DFT results

Eu2ZnSiP (space group Cmc21); PBE+U; net moment: 2.80 μB/atom
ReSSe, 2D sheet; MS2 (remark: doubtful); work function: 4.22 eV
HfZrO4 (space group Pc); PBEsol; static permittivity: 23.5; vs lab value: Hf0.5Zr0.5O2 (alloy, mixed orthorhombic/tetragonal): static permittivity 61 (298 K, 10 nm ALD film, oxygen-deficient (0.1 s ozone dose), 1 kHz, zero bias, small-signal capacitance)
ordered PbZr0.5Ti0.5O3 (space group P4/mmm); MACE-MPA-0 (machine-learned potential); energy of formation: -2.47 eV/atom
SrCaHfSnO6 (space group F-43m); r2SCAN; mean electron mass: 0.37 m_e
HfVO4 (space group P21); r2SCAN (remark: doubtful: the gap is so narrow that the bands may be inverted); hole mass (harmonic mean over directions): 1.618 m_e
TiV3O8 (space group Cmmm); PBE; net moment: 0.25 μB/atom
Y3Ti3Al2C2 (space group P4mm), biaxially strained by +4.5% in the (100) plane, cell otherwise fixed; LDA; density of states within about 0.2 eV of the Fermi level: 0.808 states/eV per atom
ordered In0.5Sc0.5N (space group P3m1); PW91 (remark: doubtful); hole mass (harmonic mean over directions): 0.582 m_e
KH2PO3Se (space group Cm); PBEsol; mean distance from the Se site to its first shell of neighbours: 2.135 Å
YPtCu4 (space group F-43m); PBE; volume: 14.8 Å³/atom
Mn2PdZn (space group P4/mmm), (001)-plane biaxial strain: -0.5%; PBE; lattice constant a: 3.148 Å; lattice constant c: 5.879 Å; density: 8.027 g/cm³; mean distance to the nearest neighbour: 2.661 Å; shortest distance from Mn to its first shell of neighbours: 2.655 Å; longest distance from Mn to its first shell of neighbours: 3.148 Å
CuBiTeCl2 (space group Cmcm); MACE-MPA-0+D3(BJ) (machine-learned potential); lowest optical phonon at the zone centre (negative if imaginary): -91.35 cm⁻¹
Ge3Sc2Se3Te3 (space group C2/m); PBE (remark: doubtful: the gap is so narrow that the bands may be inverted); mean electron mass: 0.60 m_e
L12 Ni3Pt; LDA; net moment: 0.58 μB/atom; vs lab value: saturation moment per atom 0.415 μB (Cu3Au type, 0 K, ordered state)
In5PAs4 (space group Cm), -4.5% biaxial strain in the (001) plane; r2SCAN; lattice constant a: 13.59 Å; lattice constant b: 4.100 Å; lattice constant c: 10.61 Å; density: 5.663 g/cm³; mean distance to the nearest neighbour: 2.562 Å; shortest distance from As to its first shell of neighbours: 2.583 Å
Cd4As2Se (space group P-6m2); PET-OMAD-S (machine-learned potential); energy of formation: -0.10 eV/atom
h-BN (space group P63/mmc); rev-vdW-DF2; shear modulus (Hill average): 92.94 GPa; Young's modulus (Hill average): 227.9 GPa; elastic constant C11: 882.3 GPa; elastic constant C12: 200.4 GPa; elastic constant C13: -2.79 GPa; vs lab value: Young's modulus 33.73 GPa (α, ceramic, 298 K, hot-pressed, perpendicular to pressing direction), C11 811 GPa (hexagonal layered, inelastic x-ray scattering), C12 130 GPa (hexagonal, highly oriented pyrolytic); BN (cubic, F-43m): shear modulus 405 GPa (polycrystal, 298 K, binderless sintered, grain size 2-12 um)
PHF2 (space group P212121); r2SCAN+D3(BJ); hole mass (harmonic mean over directions): 1.162 m_e
Sc4AlGaN6 (space group C2/m); LDA (remark: doubtful); mean electron mass: 0.37 m_e
PbTi2NbO6 (space group P4/mmm); PBE; energy of formation: -2.03 eV/atom
PdPtSi (space group P-62m); PET-OMat-S (machine-learned potential); elastic constant C44: 75.70 GPa; Poisson's ratio (Hill average): 0.374; longitudinal speed of sound in a polycrystal: 4.571 km/s; transverse speed of sound in a polycrystal: 2.053 km/s; elastic Debye temperature: 281.1 K
Ta2O5 (space group Cmmm), biaxially strained by +1.6% in the (001) plane, cell otherwise fixed; SCAN; hole mass (harmonic mean over directions): 2.182 m_e
Ga2AlP3 (space group Cc), +0.75% uniaxial strain along [001]; PBEsol; longest distance from P to its first shell of neighbours: 2.369 Å; mean transverse strain: -0.180 %